Computed values

We ran r2SCAN on MgZn₃Se₂Te₂ in Cm and found that its wavenumber of the lowest-lying optical phonon at the Brillouin zone centre (negative if imaginary) is 48.39 cm-1.
We ran PBEsol on Sc₂YN₃ in P3̄m1 and found that its stiffness matrix element C33 is 399.8 GPa, its stiffness matrix element C44 is 147.8 GPa, its VRH Poisson's ratio is 0.200, its longitudinal sound velocity vl (polycrystalline) is 8.825 km s⁻¹, its polycrystalline shear wave velocity is 5.403 km s⁻¹ and its θD from the mean sound velocity is 771.4 K.
We ran HSE06 on AuIrS₂ in R3̄m (+2% uniaxial strain parallel to [0001]) and found that its average lateral strain is -0.717 %.
When Zn₃S₂Te in P3m1 (-1.5% (0001) biaxial strain, out-of-plane dimension fixed) is calculated with HSE06, the computed energy gap is 1.26 eV.
When KH2N in Cm is calculated with HISS+SOC, the computed energy gap is 4.17 eV.
We ran TASK on Ba₂Ag₂SeTeF₂ in P4mm ((100) plane strained biaxially by +1.5%) and found that its computed minimum direct energy gap is 2.411 eV.
When MgCd₂CuO₄ in R3m is calculated with HSE06, the maximum site-projected spin moment is 0.746 μB.
When Hg₂Zn₃S₅ in R3m (+2% uniaxial deformation along [112̄0], cell otherwise fixed) is calculated with r2SCAN, the computed energy gap is 0.90 eV.
When Co₂Ni₄Pt₃ in C2/m is calculated with SOGGA11, the mean density of states in a window of roughly ±0.4 eV centred on EF is 1.376 states/eV per atom, the spin polarization around the Fermi energy is -65.00 %, the maximum site-projected spin moment is 1.918 μB and the ΔE_mix vs. P3̄m1 Ni₂Pt and P3̄m1 Co₂Pt is -9.135 meV/atom.
When RbKTl₂Ag₄Te₄ in C2/m is calculated with r2SCAN, the wavenumber of the lowest-lying optical phonon at the Brillouin zone centre (negative if imaginary) is 29.03 cm-1.
We ran r2SCAN on AgSnGaF₆ in P312 and found that its D_calc is 5.014 g/cm^3, its mean distance to the closest neighbouring atom is 2.019 Å, its lattice constant a is 5.696 Å, its c-axis lattice parameter is 4.836 Å and its ⟨dNN⟩ (Ag site, 6-fold coordination) is 2.411 Å.
When Cu₄TiTe₄ in I4̄2m (at 4 gigapascals) is calculated with DSH, the computed minimum direct energy gap is 2.021 eV.
When Sc₃NiAl₅ in P6̄2m (at the lattice parameters of La₃NiAl₅) is calculated with HSE06, the computed energy gap is 0.00 eV.
When MgCN₂ in R3̄m is calculated with r2SCAN, the lattice constant a is 3.264 Å, the c-axis lattice parameter is 14.13 Å, the D_calc is 2.459 g/cm^3, the mean distance to the closest neighbouring atom is 1.467 Å and the mean bond length at the Mg site for 6-fold coordination is 2.198 Å. In experiments on MgCN2 (R-3m), a = 3.273, c = 14.128 Å (powder X-ray diffraction).
When BeCdSi₂As₄ in I4̄ is calculated with WC, the atomic volume is 21.2 Å³/atom.
We ran HSE06 on Cs₄BeBi₂ in R3̄m and found that its E_f is -0.36 eV atom⁻¹.